formula, symmetry, case, functional, remark, result, experiment
orthorhombic K₂AuCuO₄, Amm2, -, SevenNet-0 (machine-learned potential), -, isotropic shear modulus μ (Hill approximation) 15.84 GPa; VRH-averaged elastic modulus E 41.84 GPa; Poisson's ratio (Hill) 0.321; longitudinal sound velocity vl (polycrystalline) 3.728 km/s; aggregate shear-wave velocity VS 1.915 km/s; θD from elastic constants 237.8 K, -
monoclinic LaSc₅Al₂O₁₂, Cm, -, PBEsol, -, atomic volume 11.5 Å³/atom, -
tetragonal CuSiP₂, I4̄2d, +1.2% biaxial strain in the (001) plane, PET-OMat-S (machine-learned potential), -, E_strained − E_unstrained 1.501 meV/atom; average in-plane stress (tensile positive) 1.103 GPa, -
tetragonal GeScSbSe₂Te₂, I4̄m2, +2.4% uniaxial strain along [001], r²SCAN, -, unit cell dimension a 5.757 angstrom; cell parameter along the c axis 12.09 angstrom; mass density 5.409 g cm⁻³; mean nearest-neighbour distance 2.835 angstrom; shortest Se–X distance (X in the first shell) 2.770 angstrom; maximum first-shell Se–neighbour separation r_max 2.890 angstrom, -
cubic IrAl₃, Pm3̄m, -, PBE, -, DOS near EF (about ±0.2 eV) 0.268 states/eV per atom, -
tetragonal RuRhTi₂, P4/mmm, -, PET-OMat-S (machine-learned potential), -, enthalpy of formation -0.73 eV/atom, -
trigonal Ga₃AlN₃Sb, P3m1, -, TPSS, -, DOS near EF (about ±0.2 eV) 0.153 states/eV per atom, -
hcp tantalum metal, -, -, PBE, -, atomic volume 18.7 Å³/atom, Ta (P-421m): volume 18.41 Å³/atom (diffraction)
orthorhombic TaNbAsSb, Imm2, -, PBE, -, enthalpy of formation -0.32 eV/atom, -
CaAu2ZrSn2, R3m, -, SevenNet-l3i5 (machine-learned potential), -, lowest Γ-point phonon frequency excluding acoustic modes (imaginary reported as negative) 46.19 cm-1, -
TiMo3Fe8, P3m1, -1% uniaxial strain along [0001], PET-OMat-S (machine-learned potential), -, "E_strained − E_unstrained 0.821 meV/atom; σ (uniaxial, tension positive) -2.187 GPa", -
KCrP2O7, C2, -, HSE06, -, calculated E_gap 4.91 eV, -
orthorhombic GaAlB₂As₄, Pmm2, -, rev-vdW-DF2, -, calculated E_gap 0.00 eV, -
Co3Ru2Si10, I4/mmm, -, PET-OMat-S (machine-learned potential), -, lowest Γ-point phonon frequency excluding acoustic modes (imaginary reported as negative) 77.03 cm-1, -
cubic STO, -, -1% biaxial strain in the (111) plane, rigid-ion Morse (force field), -, atomic volume 11.9 Å³/atom, unstrained SrTiO3 (Pm-3m): volume 11.91 Å³/atom (diffraction)
tetragonal ZrSi₆C₇, I4̄m2, -, PBE, -, directionally averaged hole effective mass (harmonic mean) 0.639 m_0, -
HfZr, P-6m2, -3% biaxial strain in the (0001) plane, PET-OMAD-S (machine-learned potential), -, E_strained − E_unstrained 19.10 meV/atom; average in-plane stress (tensile positive) -4.600 GPa, -
tetragonal ZrWTe₈, P422, -, PBEsol, -, atomic volume 28.9 Å³/atom, -
tetragonal tungsten triselenide, P4/nmm, -, HSE03, -, calculated E_gap 0.00 eV, -
trigonal NbVN₂, P3m1, -1% biaxial strain in the (0001) plane, PBE, -, (0001) out-of-plane strain 0.427 %, -
tetragonal Rb₂Mg₅Sn₃, I4/mmm, on the lattice of K2Mg5Sn3, PBEsol, -, calculated E_gap 0.00 eV, -
tetragonal Mn₂PdZn, P4/mmm, +2.4% biaxial strain in the (001) plane, r²SCAN, not the ground state, total magnetic moment per atom 2.09 μB/atom, -
tetragonal BaCaZr₂O₆, I4̄2m, -, MACE-MPA-0 (machine-learned potential), -, enthalpy of formation -3.35 eV/atom, -
tetragonal SnSi₄Ge₅, I4̄m2, -1.2% biaxial strain in the (001) plane, HSE06, -, calculated E_gap 0.87 eV, -
orthorhombic CrMoN₂, Pmm2, -, MACE-MPA-0 (machine-learned potential), -, isotropic shear modulus μ (Hill approximation) 164.0 GPa; VRH-averaged elastic modulus E 424.9 GPa; Poisson's ratio (Hill) 0.295; longitudinal sound velocity vl (polycrystalline) 8.386 km/s; aggregate shear-wave velocity VS 4.519 km/s; θD from elastic constants 719.5 K, -
orthorhombic Ti₃NbCo₁₂, Cmmm, -, WC, -, DOS near EF (about ±0.4 eV) 1.200 states/eV per atom, -
Ge5SSeTe3, Cm, +2% uniaxial strain along [010], LDA, -, "E_strained − E_unstrained 2.463 meV/atom; σ (uniaxial, tension positive) 1.670 GPa", -
trigonal TaSiC₂, P3m1, -3.6% uniaxial strain along [0001], PBEsol, -, "DOS near EF (about ±0.2 eV) 0.226 states/eV per atom; E_strained − E_unstrained 16.43 meV/atom; σ (uniaxial, tension positive) -11.68 GPa", -
orthorhombic silicon dioxide, Pna2₁, -1.5% uniaxial strain along [001], PET-MAD-S 1.6 (machine-learned potential), -, atomic volume 14.5 Å³/atom, unstrained SiO2 (P3221): volume 12.56 Å³/atom (diffraction)
CrCTe, Pmn21, +1% biaxial strain in the (010) plane, MACE-MPA-0 (machine-learned potential), -, atomic volume 15.3 Å³/atom, -
trigonal Sn₃SSe₅, P3m1, -, PBE+D3(BJ), -, atomic volume 25.1 Å³/atom, -
tetragonal Cu₄WO₄, I4/mmm, -, LDA, -, atomic volume 10.3 Å³/atom, -